quartz (SiO<sub>2</sub>) (space group #154); hybrid DFT (HSE06) (remark: doubtful: it includes the strain energy of another functional's geometry); total-energy difference E − E_I41/amd: -13.36 meV per atom
monoclinic ScBi<sub>3</sub>Se<sub>4</sub>Te<sub>2</sub> (space group #8); rev-vdW-DF2; m<sub>e</sub>*: 0.26 mₑ
CrV2CN2 (space group Fmmm); PET-OMat-S (machine-learned potential); formation enthalpy: -0.66 eV atom⁻¹
orthorhombic HfTi<sub>2</sub>Ga<sub>4</sub> (space group #71), at 4 gigapascals; DFT-PBEsol; calculated VBM–CBM gap: 0.00 eV
cubic WO<sub>3</sub> (space group #221), at 20 gigapascals; hybrid DFT (HSE06); calculated VBM–CBM gap: 1.83 eV [experiment: WO3 (P21/c): band gap = 2.6 eV (n-type)]
triclinic Sc<sub>4</sub>CSeS<sub>2</sub> (space group #2); BLYP; density of states N(E) averaged over approximately E<sub>F</sub> ± 0.4 eV: 0.351 states/eV per atom
monoclinic AgAuS<sub>2</sub> (space group #12), (010)-plane biaxial strain: +0.75%; r²SCAN+D3(BJ); density of states N(E) averaged over approximately E<sub>F</sub> ± 0.2 eV: 0.089 states/eV per atom; E<sub>strain</sub>: 0.431 meV per atom; mean in-plane stress (negative in compression): 0.530 GPa
monoclinic Pt<sub>2</sub>Ni<sub>3</sub>Al<sub>5</sub> (space group #12), (001)-plane biaxial strain: -1.5%; MGGAC; density of states N(E) averaged over approximately E<sub>F</sub> ± 0.2 eV: 0.362 states/eV per atom
tetragonal Cu<sub>5</sub>Zn<sub>4</sub>Al (space group #123); DFT-PBEsol (remark: without LO-TO splitting); highest optical phonon frequency at Γ: 304 cm^-1
pyrite-type SnO<sub>2</sub>, +2.25% shear, axes [110] and [001]; GW (G₀W₀@r²SCAN); calculated VBM–CBM gap: 2.63 eV [experiment: unstrained SnO2 (tetragonal): band gap = 3.6 eV (bulk value)]
FeIrPdGa (space group F-43m); SevenNet-0 (machine-learned potential); formation enthalpy: -0.31 eV atom⁻¹
beta-acetonitrile (C2H3N) (space group Cmc21); HSE06+D3 (remark: doubtful: two programs disagree under rVV10); unit-cell edge length a: 6.001 Å [experiment: a = 6.187, b = 5.282, c = 7.887 Å (206 K, diffraction, on the paper's own axes)]
rhombohedral Mg<sub>4</sub>Pd<sub>3</sub>Zn (space group #166); DFT (r2SCAN); cell volume per atom: 16.1 Å³ per atom
Hf3VCo4 (space group P4/mmm); DFT (LDA) (remark: doubtful); cell volume per atom: 13.7 Å³ per atom
V5Al2C3 (space group R-3m); DFT (r2SCAN); density of states N(E) averaged over approximately E<sub>F</sub> ± 0.2 eV: 0.501 states/eV per atom
orthorhombic Ga<sub>2</sub>AlN<sub>3</sub> (space group #21); DFT (r2SCAN); unit-cell edge length a: 4.461 Å; length of lattice vector b: 13.38 Å; lattice parameter c: 4.457 Å; crystallographic density D<sub>x</sub>: 5.205 g/cm3; mean NN distance: 1.910 Å
K4Ta3NbO12 (space group Im-3m), +1% biaxial strain in the (111) plane; HSE12; calculated VBM–CBM gap: 3.66 eV
CrAl (space group Pm-3m); DFT-PBEsol; density of states N(E) averaged over approximately E<sub>F</sub> ± 0.4 eV: 1.203 states/eV per atom; VRH shear modulus G: 56.11 GPa; E<sub>Hill</sub>: 146.1 GPa; largest single-site spin moment (m<sub>max</sub>): 2.737 Bohr magnetons; ν<sub>VRH</sub>: 0.301
monoclinic TaNbO<sub>5</sub> (space group #6), (001)-plane biaxial strain: +0.8%; TPSS; calculated VBM–CBM gap: 1.75 eV
hexagonal FeO (space group #194), up-up-down magnetic order; DFT-PBEsol; density of states N(E) averaged over approximately E<sub>F</sub> ± 0.4 eV: 1.036 states/eV per atom; spin polarization near the Fermi level: -22.44 %; largest single-site spin moment (m<sub>max</sub>): 3.392 Bohr magnetons [experiment: FeO (Fm-3m): ordered moment = 4.03 μB (for Fe, for the composition Fe₀.₉₉O, at 8 K, by neutron diffraction, on a powder)]
monoclinic Nb<sub>2</sub>MoAl<sub>12</sub> (space group #8), -0.5% uniaxial strain parallel to [010]; DFT-PBEsol; density of states N(E) averaged over approximately E<sub>F</sub> ± 0.4 eV: 0.460 states/eV per atom; E<sub>strain</sub>: 0.285 meV per atom; uniaxial stress (tension positive): -0.939 GPa
tetragonal Na<sub>3</sub>AlF<sub>6</sub> (space group #139), at 20 gigapascals; DFT (LDA) (remark: doubtful); hole conductivity effective mass (directional harmonic mean): 4.553 mₑ
tetragonal HgSnSTe (space group #119); DFT (r2SCAN); cell volume per atom: 26.5 Å³ per atom
Mn3Si (space group Pm-3n), at 2 GPa; HISS (remark: doubtful); cell volume per atom: 15.6 Å³ per atom [experiment: Mn3Si (Fm-3m) at ambient pressure: volume = 11.71 Å³/atom (diffraction)]
anatase TiO2 (space group I41/amd), -2% biaxial strain in the (001) plane; GW (G₀W₀@PBE); calculated VBM–CBM gap: 3.87 eV [experiment: unstrained TiO2 (anatase, I41/amd): band gap = 3.23 eV]
monoclinic AgAlS<sub>2</sub>O<sub>8</sub> (space group #12); DFT (r2SCAN); average nearest-neighbor distance at the 6-coordinate Al site: 1.881 Å
Bi5As4Se (space group Immm), on the lattice of Bi5As4Te; DFT (r2SCAN); density of states N(E) averaged over approximately E<sub>F</sub> ± 0.2 eV: 0.389 states/eV per atom
RaMnTeO6 (space group P312), at 6 GPa; hybrid DFT (HSE06); net magnetization: 0.33 Bohr magnetons per atom
tetragonal Rh<sub>8</sub>Ag (space group #139); DFT-PBEsol; lowest q = 0 optical phonon frequency ν<sub>opt</sub> (minus sign if imaginary): -91.98 cm^-1
tetragonal MnCu<sub>3</sub>Al<sub>2</sub> (space group #123); PBEsol+SOC (remark: not the ground state); net magnetization: 0.59 Bohr magnetons per atom
trigonal Cd<sub>6</sub>Mg<sub>2</sub>Se<sub>5</sub>Te<sub>3</sub> (space group #156); DFT (r2SCAN); crystallographic density D<sub>x</sub>: 5.084 g/cm3; mean NN distance: 2.670 Å; unit-cell edge length a: 4.430 Å; lattice parameter c: 28.84 Å; average nearest-neighbor distance at the 4-coordinate Mg site: 2.667 Å
orthorhombic CN (space group #58), at 16 gigapascals; rSCAN; hole conductivity effective mass (directional harmonic mean): 0.646 mₑ